{"compound": "ZrSnS4", "system": "sheet, fixed ZrSnSe4 cell", "method": "DFT (PBEsol)", "electron affinity (EA) [eV]": 6.33}
{"compound": "TiMoCo6", "space_group": "P-6m2", "method": "DFT (PBE)", "E_form [eV atom⁻¹]": -0.17}
{"compound": "scandia", "space_group": "R3m", "system": "under uniaxial strain of +2.4% in the [11-20] direction", "method": "CHGNet 0.3.0 (machine-learned potential)", "strain energy per atom [meV/atom]": 2.621, "uniaxial tensile stress (negative in compression) [GPa]": 2.510}
{"compound": "In4PAsSb2", "space_group": "Cm", "method": "PET-OMAD-S (machine-learned potential)", "incompressibility [GPa]": 48}
{"compound": "Sn3SSeTe", "space_group": "I4mm", "system": "-2% biaxial strain in the (100) plane", "method": "DFT (PBEsol)", "mean atomic volume [Å^3/atom]": 26.8}
{"compound": "Ti3C2Si", "space_group": "P63/mmc", "method": "PET-MAD-S 1.6 (machine-learned potential)", "mean atomic volume [Å^3/atom]": 12.1, "experiment": "volume = 11.89 Å³/atom (diffraction)"}
{"compound": "Mg2Cd3Co3O8", "space_group": "Pm", "method": "SevenNet-l3i5 (machine-learned potential)", "remark": "not the ground state", "lowest zone-center optical phonon frequency (negative if imaginary) [1/cm]": 44.64}
{"compound": "ZrPtSi4", "space_group": "Amm2", "method": "DFT-LDA", "remark": "doubtful: it includes the strain energy of another functional's geometry", "E_form [eV atom⁻¹]": -0.34}